First-principles data

Task: estimate the HSE06@PBE result for ordered Ge0.75Si0.25 in Cm (shear strain of +2.25% between the [001] and [010] directions).
Answer: calculated band gap 0.6 eV

Task: estimate the HSE06 result for In3N7Sc4 in C2/m (+2% axial strain along [010] at fixed cross-section).
Answer: calculated band gap 2.6 eV

Q: What does PBE give for AsGaInP in P3m1 (under biaxial strain of +3% in the (0001) plane, other dimensions fixed)?
A: The calculated band gap is 0.0 eV.

Task: estimate the GW (G0W0 from PBE) result for OZn.
Answer: calculated band gap 2.2 eV
Experiment gives it a band gap of 3.2 eV (300 K).

Task: estimate the HSE06@PBE result for InAlS3 in P63/mmc (at 6 GPa).
Answer: calculated band gap 2.4 eV

Q: What does r²SCAN give for ReTe4W in Cm?
A: The calculated band gap is 0.0 eV.

Q: What does TASK give for SnMgSTe in R3m (-1% biaxial strain in the (0001) plane)?
A: The calculated band gap is 0.7 eV.

Q: What does LDA give for BaBiSr in Imm2?
A: The calculated band gap is 0.0 eV.

Task: estimate the PBE0@PBE result for CLi4O6Zr in C2 (at a pressure of 16 GPa).
Answer: calculated band gap 7.1 eV

Task: estimate the PBEsol result for Co in Fm-3m (no spin).
Answer: calculated band gap 0.0 eV
In the lab, Co (A1, Fm-3m) shows a band gap of 0 eV (metallic, no gap).

Q: What does rVV10 give for W3MoS8 in P-6m2?
A: The calculated band gap is 0.8 eV.
In experiments on Mo0.25W0.75S2 (alloy, P63/mmc), the optical gap is 1.9 eV (1 layer, reflectance contrast at room temperature).

Task: estimate the HSE06@PBE result for cubic CsO4Cl in F-43m.
Answer: calculated band gap 7.2 eV